Calculated properties

When Mg$_{3}$CdZn$_{4}$O$_{8}$ (space group Pm) ((001)-plane biaxial strain: +2.4%, cell clamped out of plane) is calculated with r²SCAN, the strain energy is 12.21 meV/atom and the ⟨σ$_{∥}$⟩ (tension positive) is 6.486 GPa.
When Zr$_{2}$VRu$_{3}$Si$_{3}$ (space group Amm2) is calculated with SevenNet-0 (machine-learned potential), the incompressibility is 185 GPa.
When WMoS$_{3}$Te (space group P3m1) ((0001)-plane biaxial strain: -1.5%) is calculated with LDA, the average electron effective mass is 0.50 m_e.
We ran PBEsol on CoZnO2 (space group P3m1) (P3m1 order with 17% unlike pairs) and found that its volumetric mass density is 5.657 g/cm³, its average nearest-neighbor distance ⟨d$_{NN}$⟩ is 1.947 Å, its length of lattice vector a is 3.187 Å and its c-axis length is 15.65 Å.
We ran PBE on zinc-blende GaN (space group F-43m) (+1.6% uniaxial strain along [001]) and found that its volume per atom is 11.8 Å^3/atom. Experiment gives unstrained GaN (P63mc) a volume of 11.52 Å³/atom (diffraction).
We ran r²SCAN on ScNiP (space group F-43m) and found that its Voigt-Reuss-Hill Poisson ratio ν$_{VRH}$ is 0.253, its v$_{L}$ (polycrystal) is 6.841 km/s, its shear sound speed (polycrystalline) is 3.934 km/s and its θ$_{D}$ from the mean sound velocity is 526.5 K.
When Cu$_{2}$GaAlO$_{4}$ (space group P$\bar{3}$m1) is calculated with PBE, the calculated bandgap energy is 1.21 eV. Measurements on CuAl0.5Ga0.5O2 (alloy, R-3m) find a band gap of 2.84 eV (optical absorption).
When Hg2STe (space group P3m1) (+1% biaxial strain in the (0001) plane, other dimensions held) is calculated with PBEsol (remark: without LO-TO splitting), the highest Γ-point phonon frequency is 230 cm⁻¹.
We ran PBEsol on K$_{2}$AgBi (space group Cmcm) (+1.5% uniaxial deformation along [100], cell otherwise fixed) and found that its average electron effective mass is 0.16 m_e.
When AgAs$_{3}$ (space group Pm$\bar{3}$m) is calculated with r²SCAN (remark: doubtful), the average band velocity magnitude at E$_{F}$ is 7.098 10⁵ m/s.
When ordered Cd$_{0.5}$Hg$_{0.5}$Te (space group P3m1) (at a pressure of 2 GPa) is calculated with HSE06, the calculated smallest valence-to-conduction band gap at the same k-point is 0.579 eV.
When ordered Mo$_{0.5}$W$_{0.5}$N (space group Pmm2) is calculated with AM05, the density of states N(E) averaged over approximately E$_{F}$ ± 0.2 eV is 0.499 states/eV per atom and the average band velocity magnitude at E$_{F}$ is 5.533 10⁵ m/s.
When BaPbHf$_{2}$O$_{6}$ (space group P4/mmm) is calculated with PBEsol (remark: doubtful), the average electron effective mass is 0.83 m_e.
We ran optB88-vdW on Mn$_{3}$SnC (space group P$\bar{4}$m2) and found that its density of states N(E) averaged over approximately E$_{F}$ ± 0.4 eV is 0.951 states/eV per atom and its highest spin magnetic moment among all atomic sites is 2.241 Bohr magnetons. Experiment gives Mn3SnC (cubic antiperovskite, Pm-3m) an ordered moment of 2.4 μB (powder, for Mn, neutron diffraction).
When ordered Hg$_{0.5}$Zn$_{0.5}$S (space group P6$_{3}$mc) is calculated with r2SCAN+D3(BJ), the isotropic shear modulus μ (Hill approximation) is 22.28 GPa, the E$_{VRH}$ is 60.29 GPa, the C11 is 92.33 GPa, the C12 is 51.80 GPa and the C13 is 50.76 GPa.
When InGaSeTe (space group R3m) ((0001)-plane biaxial strain: +3%, cell clamped out of plane) is calculated with LDA (remark: without LO-TO splitting), the highest Γ-point phonon frequency is 247 cm⁻¹.